{"compound": "tetragonal ordered Hf0.5Zr0.5O2", "space_group": "P-4m2", "method": "DFT-PBE", "unit cell dimension a [Å]": 3.605, "c-axis lattice parameter [Å]": 5.255, "theoretical density [g/cm^3]": 8.112, "mean nearest-neighbor separation [Å]": 2.072}
{"compound": "tetragonal SnPbO3", "space_group": "P4mm", "method": "DFT-r2SCAN", "remark": "doubtful: it includes the strain energy of another functional's geometry", "E_form [eV/atom]": -1.56}
{"compound": "ScMo2Cr", "space_group": "P2/m", "system": "+2% biaxial strain in the (100) plane", "method": "DFT-PBE", "volume per atom [Å³ per atom]": 16.1}
{"compound": "cubic GaNi2Ru", "space_group": "Fm-3m", "system": "at 12 GPa", "method": "DFT-PBE", "D(E) averaged from about 0.2 eV below to about 0.2 eV above E_F [states/eV per atom]": 1.367, "mean Fermi velocity ⟨v_F⟩ [10⁵ m/s]": 1.581, "spin polarization near the Fermi level [%]": -45.14, "highest spin moment of any atom [Bohr magnetons]": 0.552}
{"compound": "hexagonal Bi3La5", "space_group": "P63/mcm", "method": "AM05", "remark": "doubtful: it includes the strain energy of another functional's geometry", "E_form [eV/atom]": -0.85}
{"compound": "rhombohedral MnMg2Ca2O5", "space_group": "R-3m", "method": "PBE+U", "volume per atom [Å³ per atom]": 11.7}
{"compound": "GeSi4", "space_group": "R3m", "method": "DFT-PBEsol", "unit cell dimension a [Å]": 3.873, "c-axis lattice parameter [Å]": 47.41, "theoretical density [g/cm^3]": 2.993, "mean nearest-neighbor separation [Å]": 2.360}
{"compound": "Ga2PAs", "space_group": "P3m1", "system": "+3% shear strain between [11-20] and [1-100]", "method": "DFT-PBEsol", "theoretical direct gap E_g,dir [eV]": 0.714, "experiment": "GaP0.5As0.5 (alloy, F-43m): smallest direct gap 2.04 eV (polycrystal, 1e+17 carriers per cm³, 300 K, electroreflectance)"}
{"compound": "trigonal GaAgCs2Cl6", "space_group": "P-3m1", "system": "uniaxial [0001] strain of +2.4%, laterally clamped", "method": "PBE+D3(BJ)", "effective mass of electrons [m_0]": 0.69}
{"compound": "anduoite (RuAs2)", "method": "PET-OMAD-S+D3(BJ) (machine-learned potential)", "volume per atom [Å³ per atom]": 16.1, "experiment": "volume 16.61 Å³/atom (diffraction)"}
{"compound": "trigonal PbBeSSe", "space_group": "P3m1", "method": "rev-vdW-DF2", "E_form [eV/atom]": -0.55}
{"compound": "orthorhombic GeSi2", "space_group": "Imm2", "system": "(001) in-plane biaxial strain of +1.6%", "method": "Tersoff (force field)", "volume per atom [Å³ per atom]": 21.2}
{"compound": "orthorhombic Al8YCa", "space_group": "Cmmm", "system": "uniaxial [010] strain of +2.4%", "method": "DFT-PBE", "maximum distance from Y to its first-shell neighbors [Å]": 3.601, "average strain perpendicular to the loading direction [%]": -1.010}
{"compound": "hexagonal In2ZnGeO6", "space_group": "P-6m2", "method": "DFT-r2SCAN", "unit cell dimension a [Å]": 3.400, "c-axis lattice parameter [Å]": 11.97, "theoretical density [g/cm^3]": 6.421, "mean nearest-neighbor separation [Å]": 1.957}
{"compound": "Mg3ScGaO6", "space_group": "R3m", "system": "+1.5% shear strain between [1-100] and [0001]", "method": "DFT-PBEsol", "directionally averaged hole effective mass (harmonic mean) [m_0]": 1.211, "energy relative to the unstrained structure [meV per atom]": 0.454, "σ_shear [GPa]": 0.840}
{"compound": "CuAu-ordered In0.5Ga0.5Sb", "method": "DFT-PBEsol", "theoretical density [g/cm^3]": 5.635, "mean nearest-neighbor separation [Å]": 2.706, "unit cell dimension a [Å]": 4.466, "c-axis lattice parameter [Å]": 6.324, "shortest distance between gallium and a neighbouring atom [Å]": 2.674}
{"compound": "rhombohedral Mn2BaAs2O8", "space_group": "R-3", "method": "PBE+U", "highest spin moment of any atom [Bohr magnetons]": 4.600}
{"compound": "KAgMnS2", "space_group": "I-4m2", "method": "DFT-PBEsol", "remark": "not the ground state", "net magnetic moment μ [μB/atom]": 1.00}
{"compound": "orthorhombic ordered Mg0.5Zn0.5GeO3", "space_group": "Pmc21", "method": "DFT-PBE", "effective mass of electrons [m_0]": 0.27}
{"compound": "trigonal ordered In0.25Ga0.75S", "space_group": "P3m1", "method": "PBE+D3(BJ)", "volume per atom [Å³ per atom]": 22.7}
{"compound": "tetragonal Al3Cu", "space_group": "I4/mmm", "method": "DFT-PBEsol", "D(E) averaged from about 0.2 eV below to about 0.2 eV above E_F [states/eV per atom]": 0.338, "mean Fermi velocity ⟨v_F⟩ [10⁵ m/s]": 12.70, "direction-averaged Drude plasma frequency [eV]": 10.45, "ħω_p,ab [eV]": 10.61, "Drude plasma energy ħω_p along the c axis [eV]": 10.13, "ρ × λ (directional average) [10⁻¹⁶ Ω m²]": 6.156}
{"compound": "monoclinic ordered Ga0.75Al0.25P", "space_group": "Cm", "system": "(010) in-plane biaxial strain of +1%", "method": "GFN1-xTB (tight binding)", "energy relative to the unstrained structure [meV per atom]": 1.940, "average of the two in-plane principal stresses (tension taken as positive) [GPa]": 1.389}
{"compound": "orthorhombic B4N3Sb", "space_group": "Pmm2", "method": "PBE+D3(BJ)", "E_form [eV/atom]": 0.12}
{"compound": "hcp Ag", "space_group": "P63/mmc", "system": "-3.6% (0001) biaxial strain, out-of-plane dimension fixed", "method": "EAM (force field)", "energy relative to the unstrained structure [meV per atom]": 39.17, "average of the two in-plane principal stresses (tension taken as positive) [GPa]": -11.34}
{"compound": "Co2SnWO7", "space_group": "Cm", "method": "DFT-PBE", "remark": "doubtful: the gap is so narrow that the bands may be inverted", "directionally averaged hole effective mass (harmonic mean) [m_0]": 4.572}
{"compound": "Mn2Fe2Ni", "space_group": "Fmm2", "method": "PET-OMat-S (machine-learned potential)", "G_Hill [GPa]": 53.90, "isotropic Young's modulus in the Voigt–Reuss–Hill (VRH) scheme [GPa]": 145.1}
{"compound": "monoclinic ordered Mg0.375Cd0.375Zn0.25S", "space_group": "C2/m", "method": "vdW-DF-cx", "volume per atom [Å³ per atom]": 18.3}
{"compound": "TiMnCl6", "system": "two-dimensional (2D) nanosheet, isotropic in-plane strain of -1.2%", "method": "DFT-PBEsol", "mean nearest-neighbor separation [Å]": 2.358, "out-of-plane distance between the outermost atoms [Å]": 2.744, "minimum first-shell distance around Ti [Å]": 2.345, "maximum distance from Ti to its first-shell neighbors [Å]": 2.345}
{"compound": "tetragonal HfTi2CN2", "space_group": "I4mm", "system": "(001) in-plane biaxial strain of -1.2%", "method": "PET-MAD-S 1.6 (machine-learned potential)", "volume per atom [Å³ per atom]": 10.4}
{"compound": "Sr4MoFe3O12", "space_group": "P4/mmm", "method": "DFT-PBEsol", "E_form [eV/atom]": -2.23}
{"compound": "hexagonal ordered MoSe0.5Te1.5", "space_group": "P-6m2", "method": "DFT-r2SCAN", "remark": "doubtful", "directionally averaged hole effective mass (harmonic mean) [m_0]": 1.448}
{"compound": "CsCl-type ScZn", "method": "DFT-r2SCAN", "volume per atom [Å³ per atom]": 18.5, "experiment": "volume 18.80 Å³/atom (diffraction)"}